Calculated properties

KHClI in Pm, at 4 GPa / r2SCAN+SOC / volume: 25.1 Å³/atom
ordered GaP₀.₂₅Sb₀.₇₅ in R3m / PET-MAD-S 1.6 (machine-learned potential) / volume: 26.7 Å³/atom
RuNbCN in Amm2 / HISS / volume: 10.3 Å³/atom
tetragonal AgInSe₂ / PET-OMAD-S (machine-learned potential) / volume: 27.3 Å³/atom; vs measured: volume 27.00 Å³/atom (diffraction)
Cu₂SiS₃ in Imm2 / HSEsol / volume: 17.2 Å³/atom
ordered Sc₀.₇₅Al₀.₂₅N in Pm-3m, ε_biax = +3% in the (001) plane / rSCAN / volume: 11.2 Å³/atom
NiCoS2 in P-4m2 / r2SCAN+rVV10 / volume: 16.2 Å³/atom
Ta₂Co₃Cu in R-3m / r²SCAN (remark: doubtful: the cells may be in different spin or electronic states, so their differences needn't come from the stated change) / volume: 12.6 Å³/atom
MoRuRhPt in Pmmm / r2SCAN+SOC / volume: 14.4 Å³/atom
Hf₂S in P6₃/mmc, ε_biax = +0.75% in the (0001) plane / HSE06 / volume: 19.6 Å³/atom
Fr₂LuInI₆ in Fm-3m / PBEsol / volume: 47.2 Å³/atom
Ca₂IrH₅ in I4mm / MS1 / volume: 12.0 Å³/atom
BaAgSnSb in Cmcm / r²SCAN / volume: 30.1 Å³/atom
InGa2BSb3P in Cm, -1% biaxial strain in the (010) plane / CAM-B3LYP / volume: 24.8 Å³/atom
WMoAgAl₉ in P312 / MS0 / volume: 15.4 Å³/atom
CoIrGe₂ in Pmn2₁, +2% [010] uniaxial strain / PET-MAD-S 1.6 (machine-learned potential) / volume: 14.5 Å³/atom